First-principles data

Compound	Space group	System	expt.	Theory	Remark	Result
YOCl	-	sheet	-	HSE06@PBE	-	ionization energy 8.5 eV
SiGeC2	P-4m2	(100) surface, 11.0 Å film, hydrogen-capped	-	DFT-r2SCAN	-	electron affinity 2.6 eV
ZnSiN2	R3m	Al substitutional on Si, 1/7 substitution	-	DFT (LDA)	-	theoretical largest energy gap near the Fermi level 1.311 eV; theoretical occupied-unoccupied gap 0.000 eV
Hf2ZrS6	C2/m	freestanding sheet, 1L	-	PBE+D3(BJ)	-	energy of cleavage 0.4 J/m^2
Sn8Ge4PbSi3	P3m1	-	-	r2SCAN+rVV10	-	electronic density of states near the Fermi level (within about 0.4 eV) 0.185 states/eV per atom
(001) NbIrSi surface	Pnma	7.3 Å thick film	-	DFT-PBEsol	-	vacuum work function 4.5 eV
Ga4TeSe2S	P3m1	-	-	PET-OMat-S+D3(BJ) (machine-learned potential)	doubtful: the cell and its end members may not have kept one structure	Ga4TeSe3–Ga4TeS3 mixing energy (P3m1 endmembers as reference) 4.970 meV/atom
MgCd2ZnO4	Pm	-	-	revPBE	-	theoretical largest energy gap near the Fermi level 0.720 eV; theoretical occupied-unoccupied gap 0.720 eV
VSnS4	C2/m	freestanding sheet, layer count 2	-	rVV10	-	⟨d_NN⟩ 2.413 angstrom; height difference Δz between the highest and lowest atoms 8.589 angstrom; avg. interlayer spacing 5.636 angstrom
BiSbSe2Te	R3m	-	-	PBE+D3(BJ)	-	harmonic average of the effective mass of holes over crystal directions 0.127 mₑ; Voigt–Reuss–Hill shear modulus 24.61 GPa; modulus of elasticity (Hill average) 61.17 GPa; elastic modulus C11 83.57 GPa; elastic modulus C12 24.10 GPa
(010) TiNbSi2 surface	Cmmm	6.7 Å thick film	-	DFT (LDA)	doubtful: it includes the strain energy of another functional's geometry	E_surf 1.6 J/m^2
Sr2HfTiO6	I4/m	neutral Hf vacancy, 40-site supercell, all Δμ = 0 relative to the elemental phases	-	PET-OMat-S (machine-learned potential)	-	defect formation enthalpy ΔH_f 15.6 eV
InAs	-	thin (110)-oriented layer, thickness of about 9 Å, with substitution of the outermost As by Sb	-	HSE06@PBE	-	theoretical direct band gap 1.184 eV
potarite (PdHg)	P4/mmm	(110) surface, 12.7 Å film	-	DFT (LDA)	-	⟨d_NN⟩ 2.770 angstrom; slab thickness between the outermost nuclei 10.85 angstrom; shortest nearest-neighbor distance 2.700 angstrom
SnGeSb4Se4Te4	Cm	freestanding sheet, 1L	-	r2SCAN+rVV10	doubtful	electron affinity 4.8 eV
cubic Sr2NiWO6	-	-	Sr2NiWO6 (I4/m): band gap 3.17 eV (powder, diffuse reflectance)	DFT-HSE06	-	theoretical energy gap 4.0 eV
(001) TaNb2C3 surface	I4/mmm	20.2 Å thick film	-	DFT (LDA)	-	theoretical energy gap 0.0 eV
ZrNiGe2	Pmn2_1	-	-	rSCAN	doubtful: it includes the strain energy of another functional's geometry	formation energy -0.4 eV atom⁻¹
CdZnTe2	P3m1	In substituting for Cd (site 3 of 3), 1 in 9	-	PET-OMAD-S (machine-learned potential)	-	ΔE_sub 0.4 eV
In2Ga2AsSb3	R3m	Pb substituting for In (site 2 of 2), 1 in 8	-	DFT (LDA)	-	electronic density of states near the Fermi level (within about 0.4 eV) 0.116 states/eV per atom
(110) MgMnN2 surface	I-42d	4.8 Å thick film	-	RPBE	doubtful	electronic density of states near the Fermi level (within about 0.2 eV) 0.580 states/eV per atom
(11-20) MgCd2ZnS4 surface	P3m1	10.0 Å thick film	-	DFT-PBEsol	-	theoretical direct band gap 2.077 eV
(010) WZrSi2 surface	Pmc2_1	14.9 Å thick film	-	DFT-r2SCAN	-	theoretical energy gap 0.0 eV
SnSi5	P3m1	(11-20) surface, 6.0 Å film, hydrogen-capped	-	revPBE	-	ionization energy 4.8 eV
GeO	P4/nmm	freestanding sheet, layer count 3	-	HSE06@PBE	-	theoretical direct band gap 2.120 eV
SnGe3	P3m1	neutral Sn vacancy (next to 1 Ge and 3 Sn), 36-atom cell	-	revTPSS	-	electronic density of states near the Fermi level (within about 0.4 eV) 0.213 states/eV per atom
(010) CaMgF4 surface	Cmmm	7.1 Å thick film	-	HSE06@PBE	-	electron affinity 2.2 eV
(110) InSb surface	-	9.2 Å thick film	electron affinity 4.59 eV (single crystal, (110) face, photoelectric threshold minus gap)	DFT-PBE	-	electron affinity 3.7 eV
(11-20) TaMoC2 surface	P-6m2	5.9 Å thick film	-	SevenNet-l3i5 (machine-learned potential)	-	E_surf 2.8 J/m^2
Nb2TiMoS8	Pm	-	-	PET-MAD-S 1.6 (machine-learned potential)	-	Θ_D (elastic) 475.6 K
(101) Ta2Si surface	I4/mcm	7.7 Å thick film	-	DFT (LDA)	-	E_surf 2.9 J/m^2
In2PSb	R3m	-	-	PET-OMat-S (machine-learned potential)	-	compression modulus 44 GPa